Calculations on the (110) surface of AlN (F4̄3m, no. 216) (film 9.3 angstroms in thickness) with HSE06@PBE yield an ionization potential of 6.64 eV. Experimentally, AlN (P63mc) has an ionisation energy of 9.5 eV (air-exposed epitaxial film, unchanged after sputter and anneal, synchrotron ARUPS).

With DFT (LDA), we obtain for a neutral C vacancy in Si2CGe (Cm) (under +2% of biaxial strain in the (10-10) plane (on the ordered crystal's own axes), 32-atom cell, from the pure elements) (remark: doubtful: it includes the strain energy of another functional's geometry) a defect formation enthalpy ΔH_f of -2.57 eV.

Calculations on a thin film exposing the (100) face of GaAlO₃ (with a thickness of about 12 Å, orientation given in the ordered crystal's own axes) with revPBE yield a theoretical E_gap of 3.10 eV.

With r2SCAN+rVV10, we obtain for MgZnSe₂ (R3̄m, no. 166) (remark: doubtful: it includes the strain energy of another functional's geometry) a formation energy per atom of -0.99 eV atom⁻¹.

With DFT (LDA), we obtain for the (100) surface of MoGeSi (I4mm, no. 107) (film 4.9 angstroms in thickness) a DOS within ~0.2 eV of E_F of 0.571 states/eV per atom.

Calculations on cubic Laves phase YIr₂ with DFT-PBE yield a DOS within ~0.4 eV of E_F of 0.712 states/eV per atom.

With DFT-HSE06, we obtain for the (11-20) surface of AuCrS2 (R-3m) (7.1 Å film) an electron affinity (EA) of 4.68 eV.

Calculations on GeCSi₁₀ (Cm, no. 8) with DFT-r2SCAN yield a bulk modulus B of 102 GPa.

Calculations on the (010) surface of BiSbSe₃ (Cc, no. 9) (film 7.5 angstroms in thickness) with DFT-PBE yield a theoretical minimum vertical band gap of 1.183 eV.

Calculations on MgO (Fm-3m) with DFT-PBE (remark: doubtful) yield a static dielectric constant ε_0 of 10.7. In the lab, it shows a static permittivity of 9.8 (bulk).

With PET-OMat-S (machine-learned potential), we obtain for V_Cd⁰ (site 1 of 4) in Cd₄Hg₂S₅Te (P1, no. 1) (pure-element reservoirs, 24-atom supercell) a defect formation enthalpy ΔH_f of 3.36 eV.

Calculations on Cd_In in a sheet of InGaO₂ (with 11.1% cadmium) with DFT-HSE06 (remark: doubtful: differences from other cells or methods may come from unequal k-meshes, smearings or other settings) yield a theoretical largest energy gap near the Fermi level of 0.974 eV, a total spin moment m_s of the cell of 1 μB and a max. atomic spin moment m_s of 0.132 μB.

With DFT-PBE, we obtain for the (100) surface of Ga4AlSb5 (Imm2) (4.4 Å film) an electron affinity (EA) of 3.87 eV.

Calculations on a neutral S-on-Se antisite (site 2 of 3) in W2SSe3 (P3m1) (24-atom cell) with rev-vdW-DF2 yield an average outward breathing displacement of the defect's nearest neighbours of -0.023 Å and a maximum displacement of a host atom from its unrelaxed position of 0.023 Å.

With DFT-PBE, we obtain for Pb₂ZrTiO₆ (Amm2, no. 38) (remark: doubtful) a c-axis length of 8.883 Å.

With DFT-r2SCAN, we obtain for the (101) surface of cooperite (PtS) (film 15.1 angstroms in thickness) a ⟨d_NN⟩ of 2.290 Å, a vertical distance between the film's topmost and bottommost nuclei of 13.49 Å and a shortest interatomic distance of 2.226 Å.

Calculations on Cd₂Ni₅Zn₅ (P3̄m1, no. 164) with DFT-PBEsol yield a DOS within ~0.4 eV of E_F of 0.642 states/eV per atom.

With PW91, we obtain for P substituting for Se (13-fold site) in La4Se3O4 (Amm2) (1 in 9) a theoretical largest energy gap near the Fermi level of 0.275 eV and a theoretical energy gap between occupied and unoccupied states of 0.000 eV. When undoped La4Se3O4 (Amm2) is measured, the optical gap is 1.9 eV (roughly, at an unstated temperature, by diffuse reflectance).

Calculations on the (110) surface of Ta (Im-3m) (18.6 Å film) with DFT-PBE (remark: doubtful: it includes the strain energy of another functional's geometry) yield an E_surf of 2.35 J m-2. In the lab, Ta (bcc, Im-3m) shows a mean surface energy of 2.8 J/m².

With DFT-PBEsol, we obtain for MoB₂ (P6₃/mmc, no. 194) a formation energy per atom of -0.37 eV atom⁻¹. Measurements on MoB2 (hexagonal, P6/mmm) find a formation enthalpy of -96.2 kJ/mol (298 K).

Calculations on the (101) surface of NaMgAs (P4/nmm, no. 129) (film 11.2 angstroms in thickness) with DFT-PBEsol yield an E_surf of 0.81 J m-2.

Calculations on Hᵢ⁰ in Mg₃H₄Se₅ (P3̄m1, no. 164) (36-atom supercell) with PBE+D3(BJ) yield a maximum displacement of a host atom from its unrelaxed position of 2.721 Å.

With DFT-r2SCAN, we obtain for N_C in 2H-SiC (P6₃mc, no. 186) (with 12.5% nitrogen) a lattice parameter along the a axis of 3.061 Å, a c-axis length of 5.042 Å, a mean distance between the dopant and its 4 nearest neighbours of 1.919 Å and a relative change in volume per atom of -0.956 %.

Calculations on WTaSeTe₃ (P3m1, no. 156) with r2SCAN+rVV10 (remark: doubtful) yield a DOS within ~0.4 eV of E_F of 0.422 states/eV per atom.